C3H5N9O3 (P21): theory against experiment

Volume
- calculated, r2SCAN+rVV10: 9.53 Å³/atom
- measured: 9.95 Å³/atom (100 K, diffraction)